Calculated properties

We ran r²SCAN on Se₄Si₃ in Pbam (-1.6% uniaxial strain along [010]) and found that its volume per atom is 21.7 Å³/atom. We ran PBEsol on Cd₄S₃Se₂Zn in R3m and found that its volume per atom is 24.9 Å³/atom. We ran vdW-DF3-opt1 on Al₃Bi₂P in P3m1 and found that its volume per atom is 27.8 Å³/atom. We ran rVV10 on Cu2SiO3 in Cmc21 (-0.8% biaxial strain in the (100) plane) and found that its volume per atom is 13.2 Å³/atom. When Al₄AsIn₂Sb₅ in P3m1 is calculated with PET-OMat-S (machine-learned potential), the volume per atom is 31.0 Å³/atom. In the lab, unstrained AlCCl4CuO (P-1) shows a volume of 24.41 Å³/atom (298 K, diffraction). When AlCCl₄CuO in P-1 (-1% uniaxial strain along [100]) is calculated with rVV10, the volume per atom is 22.8 Å³/atom. We ran SOGGA on ordered CdS₀.₇₅Se₀.₂₅ in Pmm2 and found that its volume per atom is 25.3 Å³/atom. When GeK₄P₄Si in I222 (+1% uniaxial strain along [001]) is calculated with PBEsol, the volume per atom is 27.3 Å³/atom. When In₃Zn in Pm-3m is calculated with PET-OMAD-S (machine-learned potential), the volume per atom is 23.0 Å³/atom. We ran vdW-DF-cx on AlBaRhZr in F-43m and found that its volume per atom is 20.4 Å³/atom. When Ca₂MgRh₂ in Immm is calculated with HSE06, the volume per atom is 21.3 Å³/atom. We ran HSE06 on ordered In₀.₇₅Al₀.₂₅As in Pmm2 and found that its volume per atom is 26.9 Å³/atom.